First-principles data

Q: What does HSE06 give for Zn2YSnN in P4/mmm (on the lattice of Mg2YSnN)?
A: The computed Eg is 0.00 eV.

Q: What does HSE06 give for CdAlAsSe in R3m (-3% biaxial strain parallel to (0001))?
A: The computed Eg is 1.90 eV.

Task: estimate the HISS result for alpha′-Ag3In ([001]–[110] shear strain: +1.12%).
Answer: computed Eg 0.00 eV

Task: estimate the HSE06 result for magnesium nitride in P63/mmc.
Answer: computed Eg 2.53 eV
As measured, Mg3N2 (Ia-3) has a band gap of 2.8 eV.

Task: estimate the LDA result for LaI3 in Cmcm.
Answer: computed Eg 1.76 eV
Experimentally, it has a band gap of 3.3 eV.

Task: estimate the HSE06+D3 result for HfBr4 in P2/c.
Answer: computed Eg 4.41 eV

Q: What does LDA give for wurtzite boron phosphide?
A: The computed Eg is 0.79 eV.
Experiment gives BP (adamantine, F-43m) a band gap of 2.0 eV (300 K).

Q: What does LDA give for potassium tricyanomethanide in P-1?
A: The computed Eg is 3.71 eV.